LAK gives Y3ScO6 (R-3) a threshold energy for strong absorption (10 per micrometer) of 5.659 eV, a reflectance R at λ = 589 nm of 10.83 %, a refractive index at 589 nm of 1.981, an absorption index k at 589 nm of 0.000, a refractive index at 193 nm of 2.706 and an absorption index k at 193 nm of 0.743.
AM05 gives Cu2Bi2HfO4Se2 (I4/mmm) a calculated energy band gap of 0.40 eV.
HISS predicts that the (100) surface of Y2MnAsO8 (I-4m2) (7.1 Å film) has a valence band maximum below the vacuum level of 8.61 eV.
HSE06 hybrid DFT gives a substitutional Al impurity at the Ga site in α-CuGaO2 (14.3% Al-doped) a calculated largest energy gap near the Fermi level of 2.593 eV and a calculated energy gap between occupied and unoccupied states of 2.593 eV. Experimentally, undoped CuGaO2 (R-3m) has a band gap of 2.55 eV (powder, optical absorption).